Computed values

formula & symmetry & system & observed & functional & remark & result \\
\hline
CuBaSb & P6$_3$/mmc & - & - & MS1 & - & atomic volume 29.1 A^3/atom \\
MoVP$_2$ & P6$_3$/mmc & - & - & MS2 & - & DOS near E$_F$ (about ±0.4 eV) 0.505 states/eV per atom \\
BAl$_3$PSb$_3$ & R3m & - & - & PET-OMAD-S (machine-learned potential) & - & lowest zone-center optical phonon frequency (negative if imaginary) 36.83 cm^-1 \\
TeSeO$_4$ & Ima2 & - & TeSeO4 (P1): volume 15.14 Å³/atom (diffraction) & PET-OMAD-S (machine-learned potential) & - & atomic volume 15.4 A^3/atom \\
BaTiS4 & C2/c & +2% biaxial strain in the (100) plane, other dimensions held & - & r2SCAN & doubtful & directionally averaged hole effective mass (harmonic mean) 1.217 m0 \\
ZrAg$_2$MgSe$_4$ & I-4 & +3.6% isotropic strain within the (001) plane & - & AM05 & - & m$_e$* 0.72 m0 \\
Cu$_2$Pd$_6$B & Fm-3m & with the lattice vectors of Pd$_6$Ag$_2$B & - & PBEsol & - & DOS near E$_F$ (about ±0.2 eV) 0.637 states/eV per atom \\
ordered Pd$_3$Te$_{0.5}$Se$_{3.5}$ & Cm & - & - & OFR2 & - & DOS near E$_F$ (about ±0.4 eV) 0.413 states/eV per atom \\